Computed values

formula & space group & case & measured & method & remark & calculated E_g [eV] \\
\hline
rhombohedral CoSnF6 (cobalt tin fluoride) & R-3 & - & - & SCAN+rVV10 & - & 2.3 \\
orthorhombic MgSn5 intermetallic & Cmmm & - & - & DFT-HSE06 & doubtful: it relaxed to a cell whose proportions differ from the given one's by over 8% & 0.0 \\
monoclinic RbSnInBr2Cl4 & C2 & - & - & DFT-HSE06 & - & 3.5 \\
ScInSb2S6 & R3m & +3% biaxial strain in the (0001) plane & - & PBE0 & - & 1.6 \\
tetragonal ZrNbSi2As2 & P4mm & keeping the TiNbSi2As2 lattice & - & DFT-r2SCAN & - & 0.0 \\
orthorhombic ordered Mg0.2Cd0.8S0.4Se0.6 & Imm2 & +3% (001) biaxial strain, out-of-plane dimension fixed & - & DFT-r2SCAN & - & 1.4 \\
orthorhombic ordered Sn0.5Si0.5O2 & P222_1 & - & - & DFT-HSE06 & - & 4.8 \\
tetragonal VAl2W3 intermetallic & P4/mmm & - & - & PBEsol+DMFT & - & 0.0 \\
orthorhombic silicon monotelluride (SiTe) & Cmc2_1 & biaxial ε_∥ = -3%, (010) plane & unstrained SiTe (amorphous): optical gap 1.24 eV (mobility edge to mobility edge transition, pump-probe reflectivity) & DFT (LDA) & doubtful: the gap is so narrow that the bands may be crossed or inverted & 0.1 \\
orthorhombic ordered AlP0.5As0.5 & Pmc2_1 & uniaxial strain ∥ [100]: +1.5%, transverse dimensions constant & - & DFT-HSE06 & - & 2.4 \\
trigonal Rb2KI3 (rubidium potassium iodide) & P-3m1 & - & - & DFT-PBEsol & - & 3.8 \\
PdAuAgSn & I-4m2 & - & - & LDA (VWN) & - & 0.0 \\
monoclinic lithium metagermanate (Li2GeO3) & Cc & - & Li2GeO3 (Cmc21): optical gap 6.0 eV & DFT-HSE06 & - & 5.4 \\
calcium metagermanate perovskite & Pnma & - & - & DFT-HSE06 & - & 3.9 \\
cubic TiCr2 intermetallic & Fd-3m & - & - & WC & - & 0.0 \\
monoclinic YScSeS & Cm & - & - & HISS & - & 0.0 \\
tetragonal W4Cu intermetallic & I4/m & - & - & DFT-HSE06 & - & 0.0 \\
orthorhombic Ti2RuSi2 (titanium ruthenium silicide) & Immm & +1.6% (001) biaxial strain, out-of-plane dimension fixed & - & DFT-HSE06 & - & 0.0 \\
MgLu2HfO6 & R-3 & - & - & HISS & - & 6.9 \\
LiFeZrSnO6 & R3 & - & - & evGW0@r2SCAN & not the ground state & 4.5 \\
tetragonal Cu2HgPbS4 (copper mercury lead sulfide) & I-42m & - & - & HSEsol & - & 0.0 \\
monoclinic PbSnSe2 (lead tin selenide) & Cm & - & - & DFT-HSE06 & - & 0.7 \\
tetragonal V4MoAl intermetallic & P4/mmm & - & - & PBEsol+SOC & - & 0.0 \\
hexagonal Y3ZnNiCuAl3 & P-6 & - & - & DFT-HSE06 & - & 0.0 \\